DFT results

Q: What does HSE06 hybrid DFT give for CsNdHgSe3 in #63 (remark: 4f levels left out)?
A: The calculated least direct gap is 2.27 eV and the calculated band gap with spin-orbit coupling is 2.16 eV.

Task: estimate the HSE06 hybrid DFT result for RaCu2O2 in I41/amd.
Answer: calculated least direct gap 2.60 eV and calculated band gap with spin-orbit coupling 2.57 eV

Task: estimate the HSE06 hybrid DFT result for Ca2HgZnS4 in #121.
Answer: calculated least direct gap 2.67 eV

Task: estimate the HSE06 hybrid DFT result for Zn2SnO4 in R-3.
Answer: calculated least direct gap 2.87 eV, calculated band gap with spin-orbit coupling 2.87 eV, density 5.69 g/cm³ and energy above competing phases 120 meV/atom
Experiment gives Zn2SnO4 (spinel, Fd-3m) a density of 6.393 g/cm³ (X-ray density).

Task: estimate the HSE06 hybrid DFT result for Ca2In2S5 in #164.
Answer: calculated least direct gap 1.66 eV

Q: What does HSE06 hybrid DFT give for gallium(II) oxide in #44?
A: The calculated least direct gap is 2.95 eV.

Task: estimate the HSE06 hybrid DFT result for Bi4O7 in #2.
Answer: calculated least direct gap 2.28 eV
Experimentally, it has a band gap of 1.82 eV (powder, UV-vis diffuse reflectance).

Task: estimate the HSE06+D3 result for Ag2GeTeSe2 in #36.
Answer: calculated least direct gap 1.07 eV, density 6.03 g/cm³ and energy above competing phases 57 meV/atom

Q: What does r2SCAN+rVV10 give for TlYS2 in #166?
A: The calculated least direct gap is 2.86 eV.

Q: What does HSE06 hybrid DFT give for Na2ZnV2O7 in P-421m?
A: The calculated least direct gap is 4.89 eV.

Q: What does HSE06 hybrid DFT give for CuMg2InSe4 in #31?
A: The calculated least direct gap is 1.89 eV.

Task: estimate the DFT-LDA result for NaBa3Ti5Ta3O21 in #36.
Answer: calculated least direct gap 2.34 eV

Q: What does r2SCAN+rVV10 give for Hg2ReO5 in #2?
A: The calculated least direct gap is 1.86 eV.

Q: What does r2SCANh give for Na2HgSiSe4 in I-4?
A: The calculated least direct gap is 2.76 eV, the calculated band gap with spin-orbit coupling is 2.56 eV, the density is 4.38 g/cm³ and the energy above competing phases is 25 meV/atom.

Q: What does HSE06 hybrid DFT give for Li2MnSnO4 in #7?
A: The calculated least direct gap is 2.52 eV and the calculated band gap with spin-orbit coupling is 2.52 eV.

Task: estimate the r2SCAN+U result for FeVSbO6 in P42nm.
Answer: calculated least direct gap 1.66 eV

Task: estimate the HSE06 hybrid DFT result for TiSnO4 in #65.
Answer: calculated least direct gap 3.43 eV

Q: What does r2SCANh give for SrBe3O4 in #190?
A: The calculated least direct gap is 5.48 eV, the calculated band gap with spin-orbit coupling is 5.47 eV, the density is 3.67 g/cm³ and the energy above competing phases is -10 meV/atom.

Q: What does HSE06 hybrid DFT give for Ba5In4Sb6 in Pmmn?
A: The calculated least direct gap is 0.75 eV and the calculated band gap with spin-orbit coupling is 0.67 eV.

Task: estimate the HSE06 hybrid DFT result for monoclinic aluminium niobate in #12.
Answer: calculated least direct gap 5.37 eV and calculated band gap with spin-orbit coupling 5.12 eV

Task: estimate the HSE06 hybrid DFT result for baddeleyite-type niobium(V) oxynitride in #14.
Answer: calculated least direct gap 2.82 eV
When NbON (P21/c) is measured, the band gap is 2.1 eV (film).

Q: What does HSE06 hybrid DFT give for CuPt2Se4 in #10?
A: The calculated least direct gap is 0.79 eV.

Q: What does r2SCANh give for α-PbO2-type germanium oxide?
A: The calculated least direct gap is 3.94 eV, the density is 6.42 g/cm³ and the energy above competing phases is 37 meV/atom.
When GeO2 (phase not stated) is measured, the density is 4.228 g/cm³ (298 K). When GeO2 (rutile, P42/mnm) is measured, the band gap is 4.6 eV (single crystal, spectroscopic ellipsometry).

Task: estimate the HSE06 hybrid DFT result for HfZr2N4 in #62.
Answer: calculated least direct gap 1.18 eV

Task: estimate the HSE06 hybrid DFT result for Ca3Te2S in C2/c.
Answer: calculated least direct gap 3.04 eV

Task: estimate the HSE06 hybrid DFT result for AgPS in #62.
Answer: calculated least direct gap 1.07 eV

Q: What does HSE06 hybrid DFT give for double perovskite Sr2ZnMoO6 in #87?
A: The calculated least direct gap is 3.82 eV.

Task: estimate the HSE06 hybrid DFT result for chalcopyrite copper gallium ditelluride.
Answer: calculated least direct gap 1.39 eV and calculated band gap with spin-orbit coupling 1.14 eV
In experiments on CuGaTe2 (I-42d), the band gap is 1.24 eV (at about 300 K) and the band gap is 1.2 eV (chalcopyrite, 300 K).

Q: What does HSE06 hybrid DFT give for Sn5S4Cl2 in Pma2?
A: The calculated least direct gap is 1.32 eV and the calculated band gap with spin-orbit coupling is 1.30 eV.

Q: What does HSE06 hybrid DFT give for Ca4Al6O12Te in #217?
A: The calculated least direct gap is 4.19 eV and the calculated band gap with spin-orbit coupling is 3.98 eV.

Q: What does HSE06 hybrid DFT give for ScAl3N4 in I-42m?
A: The calculated least direct gap is 4.49 eV, the density is 3.34 g/cm³ and the energy above competing phases is 175 meV/atom.

Task: estimate the HSE06+D3 result for ZrSnTe4 in Cmc21.
Answer: calculated least direct gap 0.46 eV, density 6.85 g/cm³ and energy above competing phases 27 meV/atom